Calculated properties

Formula	Symmetry	Case	Theory	Remark	Result	expt.
fcc scandium	-	-	PET-OMat-S (machine-learned potential)	-	mean atomic volume 24.7 Å3/atom	volume 23.41 Å³/atom (diffraction)
GeSi3	C2/m	pressure: 2 GPa	DFT-PBEsol	-	calculated energy band gap 0.38 eV	-
Ga2PAs	Pm	-1.2% (010) biaxial strain	SevenNet-l3i5 (machine-learned potential)	-	strain energy 2.591 meV per atom; average in-plane stress (tensile positive) -1.573 GPa	-
Ga2Al3P5	R3m	-	DFT-PBEsol	-	mean atomic volume 20.3 Å3/atom	-
Sb4Se2STe3	Cm	+1.5% (010) biaxial strain	DFT-PBEsol	-	lattice parameter a 18.59 Å; b-axis length 4.140 Å; c 7.525 Å; ρ 6.142 g/cm3; average nearest-neighbour interatomic distance 2.744 Å; minimum distance from S to its nearest neighbors 2.600 Å	-
OsCa2H6	Fm-3m	+1% (110) biaxial strain	DFT-PBE	without LO-TO splitting	top zone-centre optical mode 1917 cm^-1	-
SnSb2Te4	R-3m	-0.8% biaxial strain in the (0001) plane	DFT (LDA)	doubtful: the gap is so narrow that the bands may be crossed or inverted	calculated energy band gap 0.10 eV	-
K2VNbO6	Fm-3m	-	DFT-PBE	-	E_f -2.30 eV per atom	-
Fe2TiHfH2	Amm2	-1.6% (001) biaxial strain	DFT-PBE	-	mean atomic volume 10.2 Å3/atom	-
AlGa3As4	Amm2	-	DFT-r2SCAN	-	m_e* 0.05 m_0	-
Ga2Ca3O5Cl2	I4/mmm	-	r2SCAN+D3(BJ)	-	calculated energy band gap 3.27 eV	-
beta-K2SO4-type dibarium silicate	-	+0.75% (010) biaxial strain	DFT-PBEsol	-	m_e* 0.55 m_0	-